DFT results

When WC-type tantalum carbide is calculated with r2SCAN meta-GGA, the volume per atom is 11.5 A^3/atom. In the lab, TaC (Fm-3m) shows a volume of 11.04 Å³/atom (diffraction).

When Al1 In1 Na2 Se4 in I-4 is calculated with PET-OMAD-S (machine-learned potential), the volume per atom is 27.8 A^3/atom.

We ran r2SCAN meta-GGA on Cd2SnPbGe2P2As2 in P1 and found that its volume per atom is 24.5 A^3/atom.

We ran r2SCAN meta-GGA on Al1 Cd1 Ga3 O8 Zn1 in P-1 and found that its volume per atom is 10.6 A^3/atom.

When CsRbK2I4 in P2/m is calculated with r2SCAN+D3(BJ)-ATM, the volume per atom is 48.3 A^3/atom.

When CdLa2VO6 in R-3 is calculated with HSE06 hybrid DFT, the volume per atom is 13.1 A^3/atom.

When Ti2NbIn in Cmmm is calculated with HISS, the volume per atom is 18.2 A^3/atom.

When InGaPSb in Pmm2 is calculated with vdW-DF2, the volume per atom is 30.6 A^3/atom.